Compound	Symmetry	System	observed	Functional	Remark	Result
Au2AgZn	Pm	-	-	BEEF-vdW	-	density of states within about 0.2 eV of the Fermi level 0.291 states/eV per atom
NbSi$_{2}$	P2$_{1}$/m	-	-	WC	-	density of states within about 0.4 eV of the Fermi level 0.404 states/eV per atom
W$_{4}$ZnGeC$_{2}$	P$\bar{6}$m2	-	-	r2SCAN	-	phonon-limited resistivity at 300 K 39.5 μΩ cm
Ti$_{2}$Pt$_{2}$PbSi	P$\bar{4}$m2	-	-	HSE06	-	calculated smallest direct gap 1.307 eV; hole mass (harmonic mean over directions) 0.595 m_e
RbKGaF5	Pmmm	-	-	PBEsol	-	lowest optical phonon at the zone centre (negative if imaginary) 61.75 cm⁻¹; mean electronic relative permittivity 1.989; long-wavelength refractive index (mean over directions) 1.410
Ga$_{5}$As$_{4}$Sb	R3m	1.5 GPa	-	r2SCAN	-	change in volume -2.113 %
Fe$_{4}$GaZn	P$\bar{1}$	-	-	HSE06	-	density of states within about 0.4 eV of the Fermi level 0.313 states/eV per atom; spin polarisation near the Fermi level -25.90 %; largest spin moment on one atom 2.997 μB
HfPdTe4	P-3m1	-	-	PBEsol	without LO-TO splitting	top optical phonon 204 cm-1
chalcopyrite ZnGeAs2	I-42d	+3.6% biaxial strain in the (001) plane, other dimensions held	unstrained ZnGeAs2 (I-42d): band gap 1.15 eV	HSE06	-	calculated smallest direct gap 0.433 eV; energy relative to the unstrained cell 26.36 meV/atom; mean in-plane stress, positive in tension 4.800 GPa
LaTlSe$_{2}$	R$\bar{3}$m	-	-	r2SCAN	-	volume 32.4 Å³/atom
NbMoSi	Fmmm	-	-	PET-OMAD-S (machine-learned potential)	without LO-TO splitting	top optical phonon 435 cm-1
TaPt$_{3}$	Pm$\bar{3}$m	-	-	PBEsol	-	elastic constant C44 79.75 GPa; Poisson's ratio (Hill average) 0.371; longitudinal speed of sound in a polycrystal 4.397 km/s; transverse speed of sound in a polycrystal 1.988 km/s; elastic Debye temperature 268.1 K
Cu$_{3}$P	P6$_{3}$22	-	-	r2SCAN	-	lowest optical phonon at the zone centre (negative if imaginary) -75.31 cm⁻¹
NbAu	Cmme	-	-	r2SCAN	-	energy of formation -0.15 eV/atom
AgInGa$_{4}$S$_{4}$Se$_{4}$	P$\bar{4}$2m	under +2.25% shear between [110] and [001]	-	PBEsol	without LO-TO splitting	top optical phonon 337 cm-1
BTeF	R3m	-	-	LDA	-	lowest optical phonon at the zone centre (negative if imaginary) 182.8 cm⁻¹
NbVW	P4/nmm	-	-	AM05	-	density of states within about 0.2 eV of the Fermi level 1.076 states/eV per atom
BaRh$_{2}$Ga	R$\bar{3}$m	-	-	r2SCAN	-	resistivity times mean free path, ρλ (along c) 74.10 10⁻¹⁶ Ω m²
MgPbCdSnTe$_{4}$	P2/m	-	-	SevenNet-0 (machine-learned potential)	-	transverse speed of sound in a polycrystal 1.652 km/s; elastic Debye temperature 175.7 K
ZnCd3Te4	P-43m	-	-	PBEsol	-	mean lattice thermal conductivity at 300 K 5.164 W/(m K); mean lattice thermal conductivity at 300 K with a single isotope of each element 5.246 W/(m K)
alpha-Ti	-	+2.4% biaxial strain parallel to (10$\bar{1}$0), zero out-of-plane strain	-	PBEsol	-	density of states within about 0.2 eV of the Fermi level 1.199 states/eV per atom; mean Fermi velocity 2.589 10⁵ m/s; energy relative to the unstrained cell 16.17 meV/atom; mean in-plane stress, positive in tension 6.012 GPa
SrCa$_{3}$O$_{4}$	Pm$\bar{3}$m	(001) in-plane biaxial strain of +3%	-	PBEsol	-	calculated band gap 3.01 eV
In3Al2P2As3	Imm2	+1.5% shear strain between [100] and [001]	-	r2SCAN	-	energy relative to the unstrained cell 0.830 meV/atom; shear stress 0.708 GPa
K$_{2}$BaW$_{2}$O$_{8}$	R$\bar{3}$m	-	-	r2SCAN-L	-	calculated band gap 5.09 eV
zinc-blende CdTe	F-43m	-	-	PBEsol	-	birefringence (extraordinary less ordinary index) 0.000
Mn$_{2}$CoPt	P4/mmm	-	-	PBEsol	doubtful	density of states within about 0.4 eV of the Fermi level 1.316 states/eV per atom
TiZn$_{2}$Si	P4/mmm	(001) in-plane biaxial strain of +1%	-	SOGGA	-	density of states within about 0.2 eV of the Fermi level 0.295 states/eV per atom; mean Fermi velocity 6.380 10⁵ m/s; energy relative to the unstrained cell 2.166 meV/atom; mean in-plane stress, positive in tension 2.764 GPa
CoNiB2	Pmn21	-	-	PBEsol	-	elastic Debye temperature 726.0 K
Mg$_{2}$ZnO$_{3}$	I4/mmm	uniaxial [001] strain of +0.8%	-	LDA	-	calculated smallest direct gap 3.358 eV
KYS$_{2}$	R$\bar{3}$m	-	-	r2SCAN+D3(BJ)-ATM	-	lowest optical phonon at the zone centre (negative if imaginary) 111.5 cm⁻¹; mean electronic relative permittivity 4.456; long-wavelength refractive index (mean over directions) 2.111; birefringence (extraordinary less ordinary index) -0.245
Zn$_{2}$Ga$_{2}$S$_{5}$	P$\bar{3}$m1	-	-	HSE06+D3	without LO-TO splitting	top optical phonon 453 cm-1
MgNiO$_{2}$	I4$_{1}$/amd	(001) in-plane biaxial strain of +2%	-	AM05+SOC	not the ground state	density of states within about 0.2 eV of the Fermi level 0.472 states/eV per atom; largest spin moment on one atom 1.256 μB; largest orbital moment on one atom, in size 0.136 μB